Calculated properties

Formula; Symmetry; System; Functional; Remark; Result; experiment
Ba₂P₂STh; P6₃/mmc, No. 194; -; r2SCAN+rVV10; -; total magnetic moment per atom 0.00 μB/atom; -
F₄Na₂Pt; P4/mmm, No. 123; -; HSE06; -; formation energy -2.11 eV per atom; -
Ta3WNi4; P4/mmm; -; r2SCAN; -; formation energy -0.24 eV per atom; -
BCoV; Pnma, No. 62; -; PBE; -; "theoretical density 7.03 g/cm^3; E_compound − E_competing phases 19 meV atom⁻¹; cohesion energy 6.10 eV per atom; DOS at E_F 0.97 per eV per atom"; -
AsCdPd₂; Cmcm, No. 63; -; r2SCAN; -; "elastic shear modulus 23 GPa; Young's modulus (Y) 65 GPa"; -
AlCrLa₂O₆; Fm3̄m, No. 225; -; r2SCAN; -; formation energy -3.38 eV per atom; -
AuBiPd₆; Fm3̄m, No. 225; -; r2SCAN; -; "theoretical density 13.31 g/cm^3; E_compound − E_competing phases -24 meV atom⁻¹; cohesion energy 3.97 eV per atom; DOS at E_F 0.58 per eV per atom"; -
alpha-quartz-type aluminum phosphate; -; -; r2SCAN; -; total magnetic moment per atom 0.00 μB/atom; -
B₂SSe; R3̄m, No. 166; -; r2SCAN+rVV10; -; computed E_gap 2.14 eV; -
CrHg₃O₈Pb₂; P2₁/c, No. 14; -; HSE06; -; computed direct band gap 2.73 eV; -
KNaO; P4/nmm, No. 129; -; r2SCAN; -; "theoretical density 2.48 g/cm^3; cohesion energy 2.81 eV per atom"; -
RhGeS; P21/c; -; r2SCAN; -; total magnetic moment per atom 0.00 μB/atom; -
GdCo2Si2; I4/mmm; -; r2SCAN; -; "theoretical density 7.52 g/cm^3; E_compound − E_competing phases -94 meV atom⁻¹; cohesion energy 5.29 eV per atom; DOS at E_F 0.41 per eV per atom"; -
PaCl4F; Cc; -; r2SCAN+rVV10; -; formation energy -2.53 eV per atom; -
double perovskite Cl₆Cs₂NaSb; -; -; PBE; -; computed direct band gap 3.22 eV; -
Co₄Mn₃Si; Im3̄m, No. 229; -; r2SCAN; -; average volume per atom 11.2 Å^3/atom; -
hcp nickel; -; -; r2SCAN; -; "theoretical density 9.24 g/cm^3; E_compound − E_competing phases 47 meV atom⁻¹; cohesion energy 4.61 eV per atom; DOS at E_F 1.53 per eV per atom"; Ni (Fm-3m): density = 8.9 g/cm³ (fibre), cohesive energy = 431 kJ/mol, or 4.47 eV per atom
HfLuNbO₆; P312, No. 149; -; r2SCAN; -; formation energy -3.33 eV per atom; -
AlCaGeH; P3m1, No. 156; gap: HSE06, wavelength: 589, thickness: 500; r2SCAN+rVV10 with independent particles and HSE06's gap, where absorption reaches 1 per μm; by direct transitions alone, 0.78 eV above the indirect gap; absorption onset (α = 1 μm⁻¹) 1.78 eV; -
beta-zirconium nitride bromide; -; -; vdW-DF3-opt2; -; average volume per atom 18.6 Å^3/atom; ZrNBr (Pmmn): volume = 21.37 Å³/atom (diffraction)
Cd₂Lu₁₅Na₁₅O₃₂; C2, No. 5; -; HSE06; -; theoretical density 7.45 g/cm^3; -
BaMn₂CmO₆; P4/mmm, No. 123; -; r2SCAN; -; average volume per atom 11.7 Å^3/atom; -
CuLuOTe; P4/nmm, No. 129; -; r2SCAN+rVV10; -; "theoretical density 8.98 g/cm^3; E_compound − E_competing phases 58 meV atom⁻¹; cohesion energy 5.49 eV per atom"; -
Cu₂NaP; R3̄m, No. 166; -; HSE06; -; formation energy -0.23 eV per atom; -